{"formula": "TeO2", "sg": "P2_1, no. 4", "expt.": "TeO2 (alpha-TeO2 (paratellurite), P41212): smallest direct gap 3.79 eV (powder, diffuse reflectance spectroscopy)", "xc": "HSE06 hybrid DFT", "calculated smallest direct gap [eV]": 4.82}
{"formula": "MnI2", "sg": "P-3m1", "xc": "r2SCAN+rVV10", "hole effective mass in the heaviest direction [m_e]": 5.44, "VB1–VB2 splitting at the VBM [eV]": 0.12, "minimum energy separation to the next conduction band for states near the CBM [eV]": 0.00, "smallest separation ΔE_min to the next band for near-edge hole states [eV]": 0.00}